Computed values

We ran r²SCAN on MgLa2Zn3 in P4/mmm (+3% shear strain between [110] and [001]) and found that its D(E) averaged from about 0.2 eV below to about 0.2 eV above E_F is 0.764 states/eV per atom, its E_strain is 1.928 meV atom⁻¹ and its τ_shear is 0.882 GPa. We ran HSE06 on Y2GaAl4Si in Amm2 (+0.75% biaxial strain in the (001) plane) and found that its D(E) averaged from about 0.2 eV below to about 0.2 eV above E_F is 0.191 states/eV per atom, its E_strain is 0.416 meV atom⁻¹ and its average of the two in-plane principal stresses (tension taken as positive) is 0.495 GPa. We ran LDA on fct iron platinum and found that its D(E) averaged from about 0.2 eV below to about 0.2 eV above E_F is 0.766 states/eV per atom, its ⟨v_F⟩ is 4.354 10⁵ m/s, its spin polarisation near the Fermi level is -13.73 % and its largest local magnetic moment (spin contribution) is 2.694 Bohr magnetons. Experimentally, it has an ordered moment of 2.8 μB (for Fe, by neutron diffraction, on a bulk sample). When Ru3CuGa4 in R-3m is calculated with r²SCAN, the D(E) averaged from about 0.2 eV below to about 0.2 eV above E_F is 0.255 states/eV per atom. We ran TM on Hf3Pd2Sn3 in P-62m and found that its D(E) averaged from about 0.2 eV below to about 0.2 eV above E_F is 0.521 states/eV per atom. When PdCuAsO in P4/nmm is calculated with LDA, the D(E) averaged from about 0.2 eV below to about 0.2 eV above E_F is 0.522 states/eV per atom. When Sr4AuAg3 in Pmm2 (on the lattice of Sr4AuZn3) is calculated with HSE12, the D(E) averaged from about 0.2 eV below to about 0.2 eV above E_F is 0.434 states/eV per atom. When HfFe2 in Fd-3m (spins up-up-down-down) is calculated with WC, the D(E) averaged from about 0.2 eV below to about 0.2 eV above E_F is 1.512 states/eV per atom, the largest local magnetic moment (spin contribution) is 0.859 Bohr magnetons and the energy relative to the FM-initialized state is 132.3 meV per Fe atom. When Hf2TeSe in P-6m2 is calculated with LDA, the D(E) averaged from about 0.2 eV below to about 0.2 eV above E_F is 0.327 states/eV per atom and the ⟨v_F⟩ is 4.060 10⁵ m/s. When Zr5Te4 in I4/m (+2% uniaxial strain along [100]) is calculated with GGA-PBEsol, the D(E) averaged from about 0.2 eV below to about 0.2 eV above E_F is 0.615 states/eV per atom, the E_strain is 2.377 meV atom⁻¹ and the uniaxial stress (tension positive) is 1.527 GPa. When NiTaNb2W4 in C2/m (-1% biaxial strain in the (001) plane) is calculated with WC, the D(E) averaged from about 0.2 eV below to about 0.2 eV above E_F is 0.805 states/eV per atom. We ran r2SCAN+SOC on NaAu3MnTe4 in P-43m (on the lattice of NaAu3TiTe4) (remark: doubtful) and found that its D(E) averaged from about 0.2 eV below to about 0.2 eV above E_F is 0.470 states/eV per atom.